First-principles data

crystal  symmetry  case  theory  remark  highest Γ-point phonon frequency [cm^-1]  experimental value
KTlI2  R3m  on the lattice of RbTlI2  GGA-PBEsol  without LO-TO splitting  98  -
Pt5Au  P4/mmm  at 10 GPa  PET-OMAD-S (machine-learned potential)  without LO-TO splitting  209  -
Ga5AlN2P4  No. 156  -  GGA-PBEsol  without LO-TO splitting  616  -
B4AlSb3As2  No. 44  uniaxial [001] strain of +1.5%  GGA-PBEsol  without LO-TO splitting  620  -
Cs2PoBrCl5  No. 107  under biaxial strain of +3% in the (100) plane  GGA-PBEsol  without LO-TO splitting  271  -
rhombohedral graphite (carbon)  No. 166  uniaxial [11-20] strain of -2%  rVV10  without LO-TO splitting  1605  unstrained C (diamond, Fd-3m): highest zone-centre phonon = 1332 cm⁻¹ (single crystal, T2g, Raman)
Hf2S (dihafnium sulfide)  No. 194  +1.5% biaxial strain in (0001), no Poisson relaxation  GGA-PBEsol  without LO-TO splitting  312  -
tungsten tin oxide WSnO4  No. 52  -  PET-OMat-S (machine-learned potential)  without LO-TO splitting  901  highest zone-centre phonon = 778 cm⁻¹ (powder, micro-Raman spectroscopy)
calcium titanium copper germanide CaTiCu2Ge  No. 119  -  PET-OMat-S (machine-learned potential)  without LO-TO splitting  239  -
Rb2CaCl2I2  No. 139  -  DFT-LDA  without LO-TO splitting  318  -
C3IN  P21/m  at 1.5 GPa  r2SCAN+D3(BJ)  without LO-TO splitting  2293  -
Rb3AuC4N4  No. 161  -  HSE  doubtful: the cell isn't fully relaxed; without LO-TO splitting  2193  -
Lu-Y-Cu compound LuY2Cu  No. 123  -  GGA-PBEsol  without LO-TO splitting  133  -
K2SiP2  No. 72  -  r²SCAN  without LO-TO splitting  485  -
Hf2V3Co  R-3m  +2% uniaxial strain along [11-20], other dimensions held  r²SCAN  without LO-TO splitting  318  -
W-Ti compound WTi5  No. 12  -  PET-OMat-S (machine-learned potential)  without LO-TO splitting  235  -
PdGeS4  No. 10  lattice parameters set to PdGeSe4 values  r2SCAN+rVV10  without LO-TO splitting  334  -
ZrNbCO  No. 123  -  MACE-MPA-0 (machine-learned potential)  without LO-TO splitting  464  -
Nb-Mo compound NbMo2  No. 123  -  GGA-PBEsol  without LO-TO splitting  261  -
Ca3BN3  No. 123  -  r²SCAN  without LO-TO splitting  1724  -
Ta-Fe-Pt-Pd compound TaFePtPd  No. 119  +2% biaxial strain in (001), no Poisson relaxation  GGA-PBEsol  without LO-TO splitting  171  -
Mn-Co-Sn compound Mn2CoSn  No. 216  uniaxial [111] strain of -2.4%  r²SCAN  without LO-TO splitting  266  -
rubidium sodium lithium selenide Rb2NaLiSe2  No. 115  -  WC  without LO-TO splitting  291  -
bismuth indium selenide BiIn3Se6  No. 6  lattice parameters set to BiSb3Se6 values  r2SCAN+D3(BJ)  without LO-TO splitting  207  -